{"compound": "NaCl-type CeSb", "method": "r²SCAN", "electronic DOS in a window of about ±0.4 eV centered on the Fermi energy [states/eV per atom]": 0.766, "electron spin polarization in an energy window around EF [%]": 87.84, "maximum local spin moment [μB]": 1.002, "experimental value": "ordered moment 2 μB (magnetically ordered phases, for Ce, quoted from earlier experiments)"}
{"compound": "Mn3Fe2Co(010)", "space_group": "Cmm2", "system": "7.9 Å thick", "method": "PBEsol", "remark": "doubtful", "⟨dNN⟩ [angstrom]": 2.338, "film thickness measured between the outermost atomic centers [angstrom]": 6.371, "shortest interatomic distance [angstrom]": 2.241}
{"compound": "Ca3Mg2Cu2P4", "space_group": "P-3m1", "method": "MN12-SX", "computed maximum gap around the Fermi energy [eV]": 1.097, "computed energy gap between occupied and unoccupied states [eV]": 1.097}
{"compound": "SiGe3S8", "space_group": "I-42m", "method": "r²SCAN+D3(BJ)", "average volume per atom [Å^3/atom]": 21.8}
{"compound": "beta-HgS", "space_group": "F-43m", "system": "Pb substituting for Hg, 3.7% Pb", "method": "HSE06", "remark": "doubtful", "computed maximum gap around the Fermi energy [eV]": 0.422, "computed energy gap between occupied and unoccupied states [eV]": 0.422, "cell spin magnetic moment [μB]": 0.000, "experimental value": "HgS (F-43m): optical gap 0.54 eV (film, absorption edge from transmission and reflection)"}
{"compound": "MgHgO2", "space_group": "R-3m", "system": "Cu substitutional on Mg (CuMg), 1 out of 13", "method": "PBEsol", "cell spin magnetic moment [μB]": 1, "maximum local spin moment [μB]": 0.624}
{"compound": "Si5C3", "space_group": "P3m1", "system": "neutral C vacancy (VC) (site 2 of 3), 32-atom host supercell, Si-rich regime", "method": "LDA", "remark": "doubtful: it includes the strain energy of another functional's geometry", "energy of formation [eV]": -1.09}
{"compound": "Hf2SnS5Se", "system": "two-dimensional structure", "method": "r²SCAN", "IP [eV]": 6.61}
{"compound": "RuBiAs(010)", "space_group": "P21/c", "system": "9.7 Å thick", "method": "SG4", "computed E_gap [eV]": 0.00}
{"compound": "RhCu5(010)", "space_group": "C2/m", "system": "7.3 Å thick", "method": "LDA", "remark": "doubtful: it includes the strain energy of another functional's geometry", "surface formation energy [J m-2]": 2.28}
{"compound": "Ca2PdZn3Al4", "space_group": "P-4m2", "system": "neutral Al vacancy (site 1 of 3), 30-atom cell, from the pure elements", "method": "PET-OMat-S (machine-learned potential)", "energy of formation [eV]": 1.27}
{"compound": "TiNb2Si2(100)", "space_group": "P4/mbm", "system": "10.0 Å thick", "method": "PBEsol", "electron work function [eV]": 4.14}
{"compound": "TiNb", "system": "slab model of the (110) surface, around 10 angstroms thick, outermost niobium swapped out for aluminum", "method": "PBEsol", "⟨dNN⟩ [angstrom]": 2.719, "z_max − z_min of the atomic positions [angstrom]": 7.207, "nearest-neighbor distance between a substituted site and the rest of the film [angstrom]": 2.790}
{"compound": "Ti2NiAl(100)", "space_group": "I4/mmm", "system": "6.2 Å thick", "method": "LDA", "electronic DOS in a window of about ±0.2 eV centered on the Fermi energy [states/eV per atom]": 1.297}
{"compound": "Au3GeSb", "space_group": "P-1", "system": "(100) surface, 8.5 Å film", "method": "HSEsol", "computed E_gap [eV]": 0.00}
{"compound": "Ag2CuAl4", "space_group": "Imm2", "method": "r²SCAN+D3(BJ)", "computed E_gap [eV]": 0.00}
{"compound": "In4Al2N5As", "space_group": "Cm", "system": "Zn substituting for Al (4-fold site), 1 in 6", "method": "HSE06", "electronic DOS in a window of about ±0.4 eV centered on the Fermi energy [states/eV per atom]": 0.028}
{"compound": "Mo2GaC MAX phase", "system": "Sn substitutional on Mo (SnMo), 1 out of 16", "method": "PBEsol", "electronic DOS in a window of about ±0.4 eV centered on the Fermi energy [states/eV per atom]": 0.595}
{"compound": "K2PbZrSe4", "space_group": "P2/m", "system": "Sr substitutional on K (SrK) (site 1 of 2), 1 out of 8", "method": "HSE06", "computed energy gap between occupied and unoccupied states [eV]": 0.000}
{"compound": "Ba2Pt6GeAs(11-20)", "space_group": "R-3m", "system": "13.4 Å thick", "method": "PBEsol", "surface formation energy [J m-2]": 0.95}
{"compound": "YRu6P4", "space_group": "P-6m2", "system": "neutral P-on-Ru antisite (11-fold site), 33-atom cell", "method": "PBEsol", "electronic DOS in a window of about ±0.4 eV centered on the Fermi energy [states/eV per atom]": 0.416}
{"compound": "CaY5Ag3", "space_group": "Amm2", "method": "PBEsol", "formation energy [eV/atom]": -0.15}
{"compound": "PtAu2", "space_group": "P-3m1", "method": "EAM (force field)", "average volume per atom [Å^3/atom]": 17.6}
{"compound": "Mg4Pb4S7Se", "space_group": "C2/m", "system": "neutral S vacancy (VS) (site 4 of 4), supercell size: 32 atoms", "method": "r²SCAN", "computed maximum gap around the Fermi energy [eV]": 0.665, "computed energy gap between occupied and unoccupied states [eV]": 0.665}
{"compound": "BaLa2Mn2O7", "space_group": "I4/mmm", "method": "vdW-DF-C09", "electronic DOS in a window of about ±0.4 eV centered on the Fermi energy [states/eV per atom]": 0.171, "electron spin polarization in an energy window around EF [%]": 3.29, "maximum local spin moment [μB]": 3.570}
{"compound": "HfZr4Zn", "space_group": "P4/mmm", "method": "HSE06", "remark": "doubtful: it includes the strain energy of another functional's geometry", "formation energy [eV/atom]": -0.04}
{"compound": "CsRb3Na2As2", "space_group": "P3m1", "method": "PBEsol", "bulk modulus B [GPa]": 14}
{"compound": "GaP(0001)", "space_group": "R-3m", "system": "6.4 Å thick", "method": "HSE06", "computed lowest direct band-gap energy E_dir [eV]": 2.839, "experimental value": "bulk GaP (F-43m): smallest direct gap 2.74 eV"}
{"compound": "K2VBr6(110)", "space_group": "C2/m", "system": "11.7 Å thick", "method": "HISS", "magnetic moment [μB per atom]": 0.11}
{"compound": "Ti2PdNi2", "space_group": "P4/mbm", "method": "EAM (force field)", "second-order elastic constant C44 [GPa]": 75.23, "Hill-averaged Poisson ratio": 0.374, "aggregate compressional wave velocity VP [km/s]": 4.865, "polycrystalline shear wave velocity [km/s]": 2.180, "ΘD (elastic) [K]": 297.5}
{"compound": "wurtzite MgTe", "system": "Cr substitutional on Mg (CrMg), 1 out of 18", "method": "r²SCAN", "cell spin magnetic moment [μB]": 4, "maximum local spin moment [μB]": 3.774}
{"compound": "Sr2In3Bi2(100)", "space_group": "C2/m", "system": "16.8 Å thick", "method": "LDA", "electronic DOS in a window of about ±0.2 eV centered on the Fermi energy [states/eV per atom]": 0.426}